Simulation summary

compound  space group  case  functional  remark  top optical phonon [cm⁻¹]  observed
Cd2 S2 Se3 Zn3  Imm2, no. 44  -  MACE-MPA-0 (machine-learned potential)  without LO-TO splitting  279  -
trigonal BaSi$_2$  -  -  r2SCAN meta-GGA  without LO-TO splitting  402  BaSi2 (orthorhombic, Pnma): highest zone-centre phonon = 486 cm⁻¹ (film, Raman microscopy)
Hf1 Ir6 Ru1  P4/mmm, no. 123  -  DFT (PBEsol)  without LO-TO splitting  202  -
Pb1 Rh5  R32, no. 155  -  r2SCAN meta-GGA  without LO-TO splitting  203  -
GaGeSb  R-3m  -  PET-OMAD-S (machine-learned potential)  without LO-TO splitting  244  -
Cd3 Hg2 Mg1 S6  P3m1, no. 156  +1.6% uniaxial deformation along [11-20]  r2SCAN meta-GGA  without LO-TO splitting  363  -
N2 Nb1 Ti2 W1  P4mm, no. 99  -  DFT (PBEsol)  without LO-TO splitting  598  -
Ba2InO3Br  P4/nmm  -  DFT (PBEsol)  without LO-TO splitting  569  -
Cd3 S1 Se3 Sn1  R3m, no. 160  -  DFT (PBEsol)  without LO-TO splitting  213  -
SO3  P21/c  +1.5% shear strain between [001] and [010]  rVV10  without LO-TO splitting  1429  -
As1 Ga4 P1 Sb2  Pmm2, no. 25  -  r2SCAN meta-GGA  without LO-TO splitting  328  -
Hf1 Zr4  Immm, no. 71  (010) plane strained biaxially by +2%, remaining dimensions unchanged  HSE06 hybrid DFT  without LO-TO splitting  175  -
Al4 As1 Sb3  R-3m, no. 166  -  r2SCAN meta-GGA  without LO-TO splitting  282  -
F4 Se1  P2$_1$, no. 4  -  rVV10  without LO-TO splitting  658  -
Al1 N2 Sc1  P3m1, no. 156  biaxially strained by -2.4% in the (0001) plane  DFT (PBEsol)  without LO-TO splitting  770  -
Se2 Sn1 Zn1  R3m, no. 160  -  r²SCAN+D3(BJ)  without LO-TO splitting  248  -
As3 Ga2 In2 P1  R3m, no. 160  biaxially strained by +3% in the (10-10) plane  optPBE-vdW  without LO-TO splitting  285  -
LaPt4Pd  F-43m  -  DFT (PBEsol)  without LO-TO splitting  242  -
rock salt GaN  -  biaxially strained by +1.5% in the (110) plane  DFT-LDA  without LO-TO splitting  235  unstrained GaN (F-43m): highest zone-centre phonon = 552 cm⁻¹
In5 P4 Sb1  I-4m2, no. 119  -  GFN1-xTB (tight binding)  without LO-TO splitting  344  -
Rb2CdF2I2  I4/mmm  -1.5% biaxial strain in the (001) plane, other dimensions held  SOGGA  without LO-TO splitting  250  -
Ge7 Si1  R3, no. 146  -  DFT (PBEsol)  without LO-TO splitting  341  -
C3 Ti1 V1 W1  P3m1, no. 156  biaxially strained by +0.5% in the (10-10) plane  PET-OMAD-S (machine-learned potential)  without LO-TO splitting  684  -
Ga3 In1 P2 Sb2  P-4m2, no. 115  (001) plane strained biaxially by -3%, remaining dimensions unchanged  r2SCAN meta-GGA  without LO-TO splitting  353  -